MgAg2GeS4 (I-42m)
functional: PET-OMat-S (machine-learned potential)
lowest zone-center optical phonon frequency (negative if imaginary): 48.06 cm^-1

γ-titanium aluminide
functional: DFT (PBEsol)
elastic modulus C13: 91.16 GPa
elastic modulus C33: 175.8 GPa
elastic modulus C44: 120.0 GPa
ν (Hill average): 0.254
polycrystalline P-wave velocity: 7.389 km s⁻¹
polycrystalline transverse sound velocity: 4.244 km s⁻¹
experiment: TiAl (γ, P4/mmm): Poisson's ratio 0.238

orthorhombic SrSnSe2 (Pmc2_1, orthorhombic)
functional: DFT (PBEsol)
V/N: 28.7 A^3/atom

rhombohedral ordered Cd0.5Zn0.5Te (R3m, rhombohedral), -3% (0001) biaxial strain
functional: GW (G₀W₀@PBE)
calculated min. direct gap: 1.616 eV

rhombohedral In7P2As3Sb2 (R3m, rhombohedral), ε_[0001] = +0.5%, uniaxial
functional: DFT (r2SCAN)
avg. transverse strain εT: -0.112 %

cubic FeCu2Ga (Fm-3m, cubic), at a pressure of 6 GPa
functional: SevenNet-0 (machine-learned potential)
V/N: 12.0 A^3/atom

triclinic gallium trichloride (P-1, triclinic), at a pressure of 8 GPa
functional: r²SCAN+rVV10
V/N: 19.6 A^3/atom
experiment: GaCl3 (C2/m) at ambient pressure: volume 29.31 Å³/atom (diffraction)

cubic Cs2SiH6 (Fm-3m, cubic), uniaxial strain ∥ [001]: +2%, transverse dimensions constant
functional: DFT (r2SCAN)
calculated VBM–CBM gap: 2.75 eV

trigonal VTi2Si2C5 (P3m1, trigonal), +3% (11-20) biaxial strain
functional: AM05
calculated VBM–CBM gap: 0.00 eV

monoclinic Co4Ni3Cu (P2/m, monoclinic), ε_[010] = +1%, uniaxial
functional: PBEsol+DMFT
largest persistent d-electron local moment in the paramagnet: 1.035 μ_B
instantaneous d-shell moment (maximum over sites): 1.667 μ_B
quasiparticle mass enhancement: 2.416

monoclinic silver pyrosilicate (P2/c, monoclinic), ε_[010] = +3%, uniaxial
functional: GW (G₀W₀@PBEsol)
calculated min. direct gap: 1.409 eV
median optical excitation energy: 6.878 eV

triclinic Ni12AlAgCu2 (P-1, triclinic)
functional: DFT (r2SCAN)
V/N: 11.2 A^3/atom

Hg2InAlCl4 (Cm)
functional: DFT (r2SCAN)
V/N: 31.6 A^3/atom

trigonal BaMgCu2P2 (P-3m1, trigonal), +1.5% (10-10) biaxial strain
functional: hybrid DFT (HSE06)
calculated VBM–CBM gap: 0.00 eV

trigonal BaTiAs2O8 (P-3, trigonal)
functional: DD-RSH-CAM
lowest photon energy hν with α ≥ 10 μm⁻¹: 6.598 eV
optical reflectivity at a wavelength of 589 nm: 8.397 %
RI at 589 nm: 1.816
extinction coefficient at 589 nm: 0.000
RI at 193 nm: 2.349
extinction coefficient at 193 nm: 0.046

rhombohedral Sc4Ir2Zn (R-3m, rhombohedral)
functional: DFT (LDA)
density of states N(E) averaged over approximately EF ± 0.2 eV: 0.733 states/eV per atom

Cu2GeS3 (Imm2)
functional: DFT (r2SCAN)
density of states N(E) averaged over approximately EF ± 0.2 eV: 0.070 states/eV per atom

rhombohedral La2FeTe (R-3m, rhombohedral)
functional: LAK
density of states N(E) averaged over approximately EF ± 0.2 eV: 0.390 states/eV per atom
mean Fermi velocity ⟨vF⟩: 2.384 10⁵ m/s
spin polarisation in the vicinity of the Fermi level: -44.63 %
maximum local spin moment: 2.636 μ_B

tetragonal PbGe9 (I-4m2, tetragonal)
functional: DFT (r2SCAN)
V/N: 24.5 A^3/atom

triclinic Mg3Zn3S5Se (P1, triclinic), ε_[100] = -1.2%, uniaxial
functional: DFT (r2SCAN)
me*: 0.23 m_0

orthorhombic Fe8Rh3Pt2Ni3 (Amm2, orthorhombic)
functional: DFT (PBEsol)
unit cell dimension a: 2.614 Å
unit cell dimension b: 5.204 Å
length of lattice vector c: 28.65 Å
mass density: 11.26 g/cm³
average nearest-neighbor distance: 2.532 Å

tetragonal Ta3B2 (P4/mbm, tetragonal), ε_[100] = +1.5%, uniaxial
functional: MACE-MPA-0 (machine-learned potential)
V/N: 12.8 A^3/atom

hexagonal Pt2In (P6_3/mmc, hexagonal)
functional: PET-OMat-S (machine-learned potential)
V/N: 17.3 A^3/atom

triclinic ordered CuIn0.5Al0.5SSe (P1, triclinic)
functional: hybrid DFT (HSE06)
unit cell dimension a: 5.584 Å
unit cell dimension b: 5.587 Å
length of lattice vector c: 6.790 Å
mass density: 4.714 g/cm³
average nearest-neighbor distance: 2.344 Å
minimum first-shell coordination distance d_min of Al: 2.271 Å

rhombohedral Sr3Bi2S6 (R-3m, rhombohedral)
functional: rev-vdW-DF2
V/N: 26.7 A^3/atom

orthorhombic sulfur (Cmme, orthorhombic)
functional: r²SCAN+D3(BJ)
V/N: 24.2 A^3/atom
experiment: S (Fddd): volume 25.78 Å³/atom (diffraction)

Ni2Pd2In5Bi (P3m1)
functional: DFT (r2SCAN)
E_f: -0.27 eV atom⁻¹

rhombohedral LaPt5 (R3m, rhombohedral)
functional: DFT (PBEsol)
V/N: 17.7 A^3/atom
experiment: LaPt5 (P6/mmm): volume 18.42 Å³/atom (diffraction)

cubic BaMoS3 (Pm-3m, cubic)
functional: HSE12
K0: 100 GPa

orthorhombic Mg2TiSiN4 (Pmn2_1, orthorhombic), (001)-plane biaxial strain: +1.5%, cell clamped out of plane
functional: DFT (r2SCAN)
E(ε) − E(0): 6.086 meV per atom
average in-plane stress (tensile positive): 5.827 GPa

orthorhombic HfRuGe (Pnma, orthorhombic)
functional: r²SCAN+SOC
remark: doubtful: it includes the strain energy of another functional's geometry
total-energy difference E − E_P-62m: 42.50 meV per atom

tetragonal HfIrSi5 (P4/mmm, tetragonal), in the HfIrGa5 lattice
functional: DFT (r2SCAN)
average nearest-neighbor distance: 2.619 Å
avg. 1NN shell distance (Si site): 2.849 Å